Simulation summary

Crystal; Symmetry; System; lab value; Method; Remark; Result
AlAs2B; Pmm2; (001) in-plane biaxial strain of +3%; -; HSE06; -; volume 18.5 Å³ per atom
PbGe13; I-4m2; -; -; r²SCAN; -; density of states within about 0.4 eV of the Fermi level 0.056 states/eV per atom
3R-molybdenum(IV) sulfide; -; under uniaxial strain of +3% in the [11-20] direction, other dimensions fixed; unstrained MoS2 (P63/mmc): highest zone-centre phonon 470 cm⁻¹ (300 K, infrared reflectivity); GFN1-xTB (tight binding); "doubtful: it relaxed to a cell whose proportions differ from the given one's by over 8%; without LO-TO splitting"; highest zone-center phonon frequency 393 cm⁻¹
Heusler Fe2SnTi; Fm-3m; under +5.4% shear between [001] and [110]; -; HSE06; without LO-TO splitting; highest zone-center phonon frequency 306 cm⁻¹
PdPt8; I4/mmm; -; -; PBEsol; -; bulk modulus 280 GPa
Ge2S2SeTe; Cm; -; -; HSE06+D3(BJ); -; calculated band gap 1.58 eV
hafnon (hafnium orthosilicate); -; -; -; r2SCANh; -; calculated smallest direct gap 7.361 eV
O6Sr2TiZr; C2/m; -; -; r2SCAN+D3(BJ)-ATM; -; formation energy -3.56 eV per atom
C2GeSi2Sn; I-4m2; -; -; OFR2; -; volume 15.4 Å³ per atom
ullmannite-type BiIrSe; -; -; -; r²SCAN; -; volume 21.3 Å³ per atom
Al5As4In2P3; R3m; +1% biaxial strain in (0001), no Poisson relaxation; -; r²SCAN; -; "mean distance to the nearest neighbour 2.459 Å; shortest distance from In to its first shell of neighbours 2.529 Å; longest distance from In to its first shell of neighbours 2.574 Å"
Br4HgIn2Pb; C2/m; -; -; HSE06; -; calculated band gap 1.92 eV
SrHOI; P63mc; -; -; WC; -; calculated smallest direct gap 3.196 eV
N4Nb2TaTi; P3m1; -; -; SCAN; -; calculated band gap 0.00 eV
Ga2AlAs3; P3m1; +1.2% biaxial strain in the (0001) plane; -; PET-OMat-S (machine-learned potential); without LO-TO splitting; highest zone-center phonon frequency 357 cm⁻¹
Ba2La2O2Se2S; C2/m; -; -; r²SCAN; -; mean electron effective mass 0.70 electron masses
Ge2HfO8Zr; Cm; -; -; PBEsol; -; static dielectric constant 12.7
HfZr2B2; C2/m; -; -; HSE12s; -; calculated band gap 0.00 eV
AuGaSe2; C2; -; -; PBEsol; -; mean electron effective mass 0.29 electron masses
ZrHf2O6; Cm; -; -; r2SCAN+D3(BJ)-ATM; doubtful; mean electron effective mass 2.36 electron masses
TlBr2I; P63/mmc; -; -; PBEsol; without LO-TO splitting; highest zone-center phonon frequency 205 cm⁻¹
Ag2AsO6Ta; P-1; -; -; PBEsol; -; "lowest optical phonon at the zone centre (negative if imaginary) 29.76 cm⁻¹; mean electronic relative permittivity 4.572; long-wavelength refractive index (mean over directions) 2.138"
In4NP2Sb; P-4m2; -; -; HSE06; -; volume 24.6 Å³ per atom
WRu5Si4; P4/mmm; -; -; PET-MAD-S 1.6 (machine-learned potential); -; volume 12.8 Å³ per atom
3R-gallium(II) selenide; -; +1.6% axial strain in the [11-20] direction; "unstrained GaSe (phase not stated): density 5.03 g/cm³ (298 K); unstrained GaSe (γ, R3m): a = 3.755, c = 23.92 Å"; HSE06+D3; -; "lattice constant a 3.766 Å; lattice constant c 24.49 Å; density 4.879 g/cm³; mean distance to the nearest neighbour 2.454 Å; shortest distance from Se to its first shell of neighbours 2.457 Å; longest distance from Se to its first shell of neighbours 2.469 Å"
AlCHf2; R-3m; -; -; PET-OMAD-S (machine-learned potential); -; "elastic constant C44 76.31 GPa; Poisson's ratio (Hill average) 0.229; longitudinal speed of sound in a polycrystal 4.794 km/s; transverse speed of sound in a polycrystal 2.843 km/s; elastic Debye temperature 369.8 K"
BiScZr; P4/nmm; -; -; HSE06; -; formation energy -0.61 eV per atom
Cr2AlB; P63/mmc; -; -; PBEsol; -; density of states within about 0.2 eV of the Fermi level 0.881 states/eV per atom
In2LaO6Sc; R-3; -; -; optPBE-vdW; -; mean electron effective mass 0.41 electron masses
CsH5K2Tl2; C2/m; -; -; r²SCAN; -; volume 23.0 Å³ per atom
1T-tantalum diselenide; -; -; -; rVV10; -; lowest optical phonon at the zone centre (negative if imaginary) 138.7 cm⁻¹
CsRb2TlCl6; R3; -; -; r²SCAN; -; mean electron effective mass 1.21 electron masses